Calculations on a 2D sheet of ScSbSeTe2 with vdW-DF-cx yield a calculated band gap of 1.0 eV. With PBE0@PBE, we obtain for baddeleyite-type TaNO(001) (film 10.2 angstroms in thickness) an ionization energy of 8.0 eV. With DFT-PBE, we obtain for Cu substituting for Ru (site 3 of 3) in Ru5Pt (P-6m2) (under +1.5% of biaxial strain in the (0001) plane, 1 in 20) a lattice constant a of 2.776 Å, a lattice constant c of 12.90 Å, a mean distance from the doped site to its 12 nearest neighbours of 2.718 Å and a change in volume per atom of -0.217 %. Calculations on a 2D sheet of silicon disulfide with HSEsol yield an ionization energy of 7.4 eV. With rev-vdW-DF2, we obtain for a 2D sheet of molybdenum trioxide-II (2 layers thick) an ionization energy of 8.7 eV. In experiments on MoO3 (Pnma), the ionisation energy is 9.5 eV. Calculations on ordered Sn0.2Ge0.8 (Cm) with DFT-PBE yield a density of states within about 0.4 eV of the Fermi level of 0.063 states/eV per atom. Calculations on GaSc2N3(010) (Immm) (film 4.5 angstroms in thickness) with DFT-PBEsol yield an ionization energy of 4.0 eV. Calculations on SnGeSi5C5 (Cm) with DFT-r2SCAN yield a density of states within about 0.4 eV of the Fermi level of 0.138 states/eV per atom. With rSCAN, we obtain for a 2D sheet of rhombohedral tungsten disulfide (layer number N = 1) an ionization energy of 6.0 eV. Measurements on WS2 (R3m) find an ionisation energy of 5.74 eV (film, 1 layer). With DFT-PBE, we obtain for the Al_Ni defect in NiBaS2 (P4/nmm) (Al doping level: 25%) a density of states within about 0.4 eV of the Fermi level of 0.424 states/eV per atom and a spin polarisation near the Fermi level of -21.58 %. With optB88-vdW, we obtain for Cu2SrSb2 (P4/nmm) a density of states within about 0.4 eV of the Fermi level of 0.280 states/eV per atom. Calculations on Ta2YLaO8 (C2) with HSE06@PBE yield a calculated band gap of 5.9 eV.